| crystal | space group | system | experimental value | theory | remark | result |
|---|---|---|---|---|---|---|
| ordered Si₀.₅Ge₀.₅ | P3m1 | - | Si0.5Ge0.5 (alloy, amorphous): optical gap = 1.43 eV (film, hydrogenated a-Si,Ge:H, about 50 at.% Ge, magnetron sputtered, Tauc plot) | optB88-vdW | - | calculated widest gap in the density of states around EF 0.536 eV; calculated ε(lowest unoccupied) − ε(highest occupied) 0.536 eV |
| PtNiGeSi | Pmc2₁ | - | - | PET-OMat-S (machine-learned potential) | - | average volume per atom 14.5 Å³/atom |
| CaF2-type CoSi₂ | - | (110) facet, 11.3 Å film | - | DFT-PBE | - | average DOS within approximately ±0.2 eV of the Fermi level 0.470 states/eV per atom |
| face-centered cubic Cd | - | - | - | PBE+SOC | - | average DOS within approximately ±0.2 eV of the Fermi level 0.393 states/eV per atom |
| ordered Mg₀.₂₅Zn₀.₇₅O | Pm3̄m | - | Mg0.25Zn0.75O (alloy, P63mc): band gap = 3.83 eV (film, optical absorption) | PBE0 | - | calculated electronic band gap 3.72 eV |
| Ge3Si3N8 | Pm | neutral Ge vacancy (site 2 of 3), 28-atom cell, from the pure elements | - | PBEsol+D3 | doubtful: it includes the strain energy of another functional's geometry | formation energy E_f 8.76 eV |
| Bi₅SbSeTe₈ | Cm | freestanding sheet, 2 layers | - | r2SCAN+D4 | - | calculated smallest valence-to-conduction band gap at the same k-point 0.713 eV |
| HfO2 | P21212 | (010) surface, 7.7 Å film | HfO2 (phase not stated): electron affinity = 2.7 eV | optB88-vdW | - | conduction band minimum below the vacuum level 1.63 eV |
| ordered Ga₀.₂Al₀.₈Sb | Cm | aluminum-site cadmium (Cd_Al) (site 1 of 2), 1 in 12 | - | DFT-PBEsol | - | unit-cell edge length a 7.536 Å; b lattice parameter 21.85 Å; lattice parameter c 4.354 Å; mean distance between the dopant and its 4 nearest neighbours 2.755 Å; change in average atomic volume 0.678 % |
| CoSn₂ | I4/mcm | (101) facet, 6.1 Å film | - | PET-OMat-S (machine-learned potential) | - | surface energy σ 0.73 J/m^2 |
| Ag₁₀SbPS₈ | Cm | neutral copper interstitial (Cuᵢ), 40-atom cell, from the pure elements | - | DFT-PBEsol | - | formation energy E_f 0.82 eV |
| ordered LiZn₀.₂₅Cd₀.₇₅As | P4̄3m | - | - | DFT-PBE | - | average volume per atom 20.2 Å³/atom |
| ScNbIr₆B | F4̄3m | niobium-site tin (Sn_Nb), 1 in 4 | - | DFT (LDA) | - | average DOS within approximately ±0.4 eV of the Fermi level 0.389 states/eV per atom |
| CoCuSn₂ | P3̄m1 | cobalt-site zinc (Zn_Co), 25% Zn | - | DFT-PBEsol | - | average DOS within approximately ±0.4 eV of the Fermi level 0.552 states/eV per atom |
| KCu3S2 | C2/m | - | band gap = 1.46 eV (powder, UV-vis absorption) | LAK | - | calculated electronic band gap 1.02 eV |
| Pd₂IrNiSi₈ | P2/m | - | - | DFT-r2SCAN | - | ΔEf -0.30 eV/atom |
| cubic Mg₂Ge | - | (311) facet, 13.4 Å film | - | PBEsol+D3(BJ) | - | surface energy σ 1.55 J/m^2 |
| cristobalite-type BPO₄ | - | neutral phosphorus vacancy (V_P), 30-atom cell | - | DFT-PBEsol | - | total spin moment per cell 1 μ_B; maximum local spin moment 0.194 μ_B |
| ordered Sb₂Se₁.₅Te₀.₅S | Pm | - | - | DFT-HSE06 | - | calculated electronic band gap 0.39 eV |
| HfZrCN | P4/mmm | - | - | DFT-PBE | doubtful: it includes the strain energy of another functional's geometry | ΔEf -1.50 eV/atom |
| InSe | R3m | freestanding sheet, 3 layers | bulk InSe (rhombohedral, R3m): smallest direct gap = 1.35 eV | PBEsol+D3(BJ) | - | calculated smallest valence-to-conduction band gap at the same k-point 0.853 eV |
| LaCe7 | Fm-3m | - | - | PET-OMat-S (machine-learned potential) | - | polycrystalline shear modulus in the Voigt-Reuss-Hill approximation 32.23 GPa; isotropic Young's modulus in the Voigt–Reuss–Hill (VRH) scheme 73.31 GPa; elastic stiffness coefficient c11 58.98 GPa; elastic stiffness coefficient c12 21.02 GPa; elastic stiffness coefficient c44 45.96 GPa; ω_max(Γ) of the simulation cell 129.2 cm^-1 |
| ferroelectric LiTaO3 | R3c | neutral Li-on-Ta antisite, 40-atom cell | - | DFT-PBE | - | mean outward relaxation of the nearest neighbours around the defect 0.117 Å; greatest distance moved by any host atom 0.284 Å |
| BiSbI₆ | R3 | freestanding sheet, 2 layers | - | PET-OMat-S+D3(BJ) (machine-learned potential) | - | cleavage energy 0.21 J/m^2 |